First-principles data

Formula	Space group	System	Functional	Remark	Result	measured
In3Al3NP5	P3m1	+1.5% uniaxial strain along [1-100]	CHGNet 0.3.0 (machine-learned potential)	without LO-TO splitting	highest zone-center phonon 337 cm-1	-
AgInSe2	R-3m	-0.75% uniaxial strain along [1-100]	DFT-r2SCAN	-	mean transverse strain 0.253 %	-
L12 Ni3Fe	Pm-3m	-3% uniaxial strain along [110]	EAM (force field)	-	volume 10.9 Å³/atom	unstrained Ni3Fe (Pm-3m): volume 11.14 Å³/atom (diffraction)
NiSiSr	P4/nmm	-	HSE12s	-	volume 24.0 Å³/atom	-
trirutile-type MgO6Ta2	-	biaxially strained by -3% in the (001) plane	PET-OMat-S+D3(BJ) (machine-learned potential)	-	energy relative to the unstrained cell 22.74 meV/atom; mean in-plane stress, positive in tension -10.81 GPa	-
AlTaZr4	Amm2	-	r2SCAN+rVV10	-	volume 20.7 Å³/atom	-
AgAuZr2	I4/mmm	-	DFT (LDA)	-	volume 18.3 Å³/atom	-
Al4AsNP2	Amm2	-	GFN1-xTB (tight binding)	-	bulk modulus 71 GPa	-
AgAsAuCs4P	Cm	-	PET-MAD-S 1.6 (machine-learned potential)	-	bulk modulus 18 GPa	-
CoNiCu4	P2/m	-	PBEsol+SOC	-	magnetic moment 0.30 μB/atom	-
Al3As2In2Sb3	R3m	biaxially strained by -1.5% in the (0001) plane	GW (G0W0 from r2SCAN)	-	calculated smallest direct gap 1.213 eV	-
AgWZn2	P4/mmm	-	PET-MAD-S 1.6 (machine-learned potential)	without LO-TO splitting	highest zone-center phonon 199 cm-1	-
Co2Fe3	C2/m	biaxially strained by +1.2% in the (001) plane	PET-OMat-S (machine-learned potential)	without LO-TO splitting	highest zone-center phonon 273 cm-1	-
Pd3Zr	Pm-3m	-	DFT-r2SCAN	-	density 10.66 g/cm³; mean distance to the nearest neighbour 2.827 Å; lattice constant a 3.998 Å; mean distance from the Zr site to its 12 nearest neighbours 2.827 Å	-
AuC2PTa4	P-6m2	-	r2SCAN+SOC	-	density of states within about 0.2 eV of the Fermi level 0.356 states/eV per atom	-
I4Li2Mg	Cmmm	lattice fixed to that of Li2CdI4	DFT-r2SCAN	-	static dielectric constant 13.8	-